Calculated properties

Q: What does mBJ give for AsNbO$_{4}$ (Cmmm)?
A: The directionally averaged hole effective mass (harmonic mean) is 1.015 m₀.

Q: What does LDA give for Ag5NiSn2 (Pmm2) (-2% uniaxial strain along [100])?
A: The a is 4.474 Å, the lattice constant b is 5.746 Å, the length of lattice vector c is 5.152 Å, the calculated density is 10.47 g/cm3, the ⟨d$_{NN}$⟩ is 2.750 Å and the minimum first-shell distance around Ni is 2.650 Å.

Task: estimate the mBJ result for SnTiSi$_{2}$O$_{8}$ (I$\bar{4}$m2).
Answer: directionally averaged hole effective mass (harmonic mean) 2.442 m₀

Task: estimate the PBEsol result for Cu$_{6}$Ir$_{3}$Pt (P$\bar{6}$m2) (under biaxial strain of -2.4% in the (0001) plane).
Answer: average volume per atom 12 Å^3/atom

Task: estimate the PBEsol result for MnPt$_{2}$Co$_{9}$ (P$\bar{3}$m1).
Answer: magnetic moment 1.5 μB/atom

Task: estimate the LDA result for Pt$_{3}$In (Pm$\bar{3}$m) (using the Pt$_{3}$Ag cell parameters).
Answer: mean Fermi speed 4.162 10⁵ m/s, arithmetic mean of the Voigt and Reuss shear moduli 96.50 GPa, Hill-averaged Young's modulus 261.8 GPa, elastic stiffness c11 390.7 GPa, elastic stiffness c12 260.9 GPa and elastic stiffness c44 125.9 GPa

Q: What does revPBE give for Li$_{2}$Cl$_{3}$ (R$\bar{3}$c)?
A: The calculated energy band gap is 0.0 eV.

Task: estimate the SevenNet-0 (machine-learned potential) result for VMnO$_{4}$ (Cmmm).
Answer: arithmetic mean of the Voigt and Reuss shear moduli 57.63 GPa and Hill-averaged Young's modulus 153.3 GPa

Task: estimate the r²SCAN0 result for InN.
Answer: calculated smallest direct gap 1.491 eV
Experiment gives it a band gap of 0.7 eV (300 K, direct).

Q: What does HSEsol give for LaCN (C2/m)?
A: The calculated smallest direct gap is 1.485 eV.

Q: What does revPBE give for MoNiSi (F$\bar{4}$3m)?
A: The E$_{f}$ is 0.0 eV/atom.

Q: What does PBEsol give for LiFeAs (P4/nmm) (uniaxial strain ε = +0.5% along [001])?
A: The a is 3.739 Å, the length of lattice vector c is 6.126 Å, the calculated density is 5.339 g/cm3, the ⟨d$_{NN}$⟩ is 2.446 Å, the minimum first-shell distance around As is 2.321 Å and the maximum first-shell As–neighbour separation r$_{max}$ is 2.321 Å.
When unstrained LiFeAs (tetragonal 111-type, P4/nmm) is measured, a = 3.777, c = 6.355 Å (synchrotron x-ray powder diffraction).

Task: estimate the PBE result for Fe$_{2}$Co$_{3}$Cu$_{3}$ (P$\bar{4}$m2).
Answer: magnetic moment 1.3 μB/atom

Q: What does PET-OMat-S (machine-learned potential) give for ordered Ga$_{0.75}$Al$_{0.25}$P (P3m1)?
A: The average volume per atom is 21 Å^3/atom.

Task: estimate the MACE-MPA-0 (machine-learned potential) result for Li9Sn4 (P63/mmc).
Answer: elastic stiffness c44 13.62 GPa

Q: What does rigid-ion Morse (force field) give for tetragonal BaTiO$_{3}$ (P4mm) (ε$_{biax}$ = +2% in the (001) plane, all other strains zero) (remark: doubtful)?
A: The lowest ω$_{opt}$(Γ) (< 0 if imaginary) is 179.5 cm^-1.